Calculated properties

## Sn2BiNaO6 [R3, no. 146]
PBEsol results
mean electronic relative permittivity: 5.109
long-wavelength refractive index (mean over directions): 2.260
birefringence (extraordinary less ordinary index): -0.097

## TiSiN2O [Cm, no. 8]
PBE results
mean electronic relative permittivity: 5.364

## Lu2O3 [R-3c]
r2SCAN results
mean electronic relative permittivity: 3.977
long-wavelength refractive index (mean over directions): 1.994
birefringence (extraordinary less ordinary index): -0.057
expt.: Lu2O3 (Ia-3): electronic permittivity 4, refractive index 1.9349 (at 589 nm)

## Li2O [Fm-3m]
PBEsol results
mean electronic relative permittivity: 2.956
long-wavelength refractive index (mean over directions): 1.719
birefringence (extraordinary less ordinary index): 0.000
expt.: electronic permittivity 2.68 (infrared reflectivity), refractive index 1.644 (cubic, at 589 nm, 298 K)

## ordered Mg0.5Zn0.5SiO3 [R3, no. 146]
PBE results
mean electronic relative permittivity: 3.589
long-wavelength refractive index (mean over directions): 1.895
birefringence (extraordinary less ordinary index): -0.016

## ordered AlIn0.5Ga1.5AsN2 [P1, no. 1]
PBEsol results
remark: doubtful
mean electronic relative permittivity: 8.951
long-wavelength refractive index (mean over directions): 2.992

## cubic SnSrO3 [Pm-3m, no. 221]
PBE results
remark: doubtful
mean electronic relative permittivity: 4.394

## PdCs2Cl6 [Fm-3m, no. 225]
PBEsol results
mean electronic relative permittivity: 3.509
long-wavelength refractive index (mean over directions): 1.873
birefringence (extraordinary less ordinary index): 0.000